Simulation summary

[PBEsol] Ca2Pt3NiGe4 (space group P-4m2), neutral point defect V_Ge (site 2 of 3), 30-atom simulation cell, with respect to the elemental phases (remark: doubtful): formation energy E_f = 1.33 eV
[LDA] Co5Te6 (10-11) (space group R-3), film 16.2 angstroms in thickness: density of states within about 0.2 eV of the Fermi energy = 0.869 states/eV per atom
[HSE06] CaCu2Al2 (100) (space group P4/nmm), film 4.1 angstroms in thickness (remark: doubtful: it includes the strain energy of another functional's geometry): surface energy γ = 1.07 J/m²
[LDA] Sc4BiS2 (space group P21/m), point defect As_Bi, substituted fraction x = 1/4 (remark: doubtful: it includes the strain energy of another functional's geometry): ΔE_sub = -1.07 eV
[LDA] purple plague (AuAl2) (space group Fm-3m), Re substituting for Au, 1 in 16 (remark: doubtful: it includes the strain energy of another functional's geometry): ΔE_sub = 2.38 eV
[r2SCAN] TiAgCuAl (space group F-43m): calculated VBM–CBM gap = 0.00 eV
[r2SCAN] BaMgH4 (space group Cmcm), (110) surface, 3.9 Å film: calculated lowest direct band-gap energy E_dir = 3.442 eV
[r2SCAN+SOC] TaNb2W5 (space group I4/mmm), Sc substituting for Ta, 1 in 4: density of states within about 0.4 eV of the Fermi energy = 0.602 states/eV per atom
[HSE06] CaCoO2 (space group Cmmm): calculated VBM–CBM gap = 2.75 eV
[WC] Sr2Bi2O5 (space group P21/c), neutral point defect Bi_Sr, 36-atom simulation cell, with respect to the elemental phases (remark: doubtful: it includes the strain energy of another functional's geometry): formation energy E_f = 5.27 eV
[AM05] Ca2PdZn7 (space group P-4m2), neutral point defect B_i, periodic cell with 30 atoms: density of states within about 0.4 eV of the Fermi energy = 0.411 states/eV per atom
[r2SCAN+D3(BJ)] TaMo3Se7Te (space group P1), point defect Sb_Se (site 1 of 7), substituted fraction x = 1/14: ΔE_sub = 2.02 eV
[PBEsol] La2Pd6P (space group R-3m): ΔEf = -0.86 eV/atom
[r2SCAN+D3(BJ)-ATM+SOC] Ti5Si4 (space group P41212), point defect Al_Si (site 2 of 2), substituted fraction x = 1/16 (remark: doubtful: it includes the strain energy of another functional's geometry): ΔE_sub = 1.34 eV
[LDA] monoclinic wolframite ScNbO4 (010), film 5.7 angstroms in thickness: calculated VBM–CBM gap = 3.83 eV [experiment: bulk ScNbO4 (monoclinic wolframite-type, P2/c): band gap = 4.8 eV (powder, UV-vis diffuse reflectance)]
[r2SCAN] alpha-Ta2C (space group P-3m1), point defect Sc_Ta, substituted fraction x = 1/18: a = 3.116 Å, c-axis length = 4.958 Å, ⟨dNN⟩ (dopant site, 3-fold coordination) = 2.262 Å, relative change in mean atomic volume = 0.694 %
[PBEsol] ScRh2Si (space group I4/mmm): lowest optical phonon frequency at Γ (imaginary shown as negative) = 124.6 cm⁻¹
[HSE06] YRhPt2 (space group P4/mmm), neutral point defect V_Pt, 32-atom simulation cell, with respect to the elemental phases (remark: doubtful: it includes the strain energy of another functional's geometry): formation energy E_f = 2.17 eV
[r2SCAN+rVV10] PdNiIn3 (space group P-3m1), (10-10) surface, 11.5 Å film: density of states within about 0.2 eV of the Fermi energy = 0.443 states/eV per atom
[LDA] CsSrBr3 (space group R-3), neutral point defect V_Br, periodic cell with 30 atoms (remark: doubtful: a missing or small moment may come from starting with too little spin, or none): calculated maximum bandgap in the neighbourhood of the Fermi energy = 3.709 eV, calculated ε(lowest unoccupied) − ε(highest occupied) = 0.000 eV
[PBEsol] Ti4GaC2As (space group P-6m2): bulk elastic modulus = 162 GPa
[OFR2] In2Ga2BAs5 (space group R3m), point defect Si_As (next to 1 Ga and 3 In), 5% Si doping: density of states within about 0.4 eV of the Fermi energy = 0.102 states/eV per atom
[DD-r2SCANH] MgCd2Zn5O8 (space group Pm), neutral point defect V_O (site 2 of 8), periodic cell with 32 atoms: calculated maximum bandgap in the neighbourhood of the Fermi energy = 1.423 eV, calculated ε(lowest unoccupied) − ε(highest occupied) = 1.423 eV
[LDA] Mg4RhPd2Ag (space group R-3m), neutral Ag-on-Pd antisite, 32-atom cell, from the pure elements (remark: doubtful: it includes the strain energy of another functional's geometry): formation energy E_f = 0.85 eV
[PBEsol] PtNi5Se8 (space group I-4m2), neutral point defect Se_i, 28-atom simulation cell, with respect to the elemental phases: formation energy E_f = 2.32 eV
[r2SCAN] In3Al2P4As (space group Imm2): ΔEf = -0.50 eV/atom
[PBEsol] Al5InAs6 (space group P31m): calculated VBM–CBM gap = 1.47 eV
[PBEsol+DMFT] RuPdO4 (space group Cmmm): maximum long-time d-shell magnetic moment in the paramagnetic phase = 1.588 μ_B, largest instantaneous d-shell moment m_inst = 2.125 μ_B
[PBEsol] Ba5Sr4Mg (110) (space group P4/mmm), film 6.1 angstroms in thickness: density of states within about 0.2 eV of the Fermi energy = 1.239 states/eV per atom
[HSE06] SrCuGe (100) (space group I41md), film 8.6 angstroms in thickness (remark: doubtful: it includes the strain energy of another functional's geometry): surface energy γ = 0.94 J/m²
[MS-B86bl] PtBiS (001) (space group P213), film 6.3 angstroms in thickness (remark: doubtful: it includes the strain energy of another functional's geometry): surface energy γ = 0.35 J/m²
[HSE06] KRbLi2Te2 (space group P4mm): VRH shear modulus G = 11.64 GPa, polycrystalline Young's modulus (Hill) = 29.10 GPa, RbLiTe–KLiTe mixing energy (P4/nmm endmembers as reference) = 3.225 meV/atom, Voigt-Reuss-Hill Poisson ratio ν_VRH = 0.250, speed of sound (longitudinal, polycrystalline) = 3.167 km/s, speed of sound (shear waves, polycrystal) = 1.829 km/s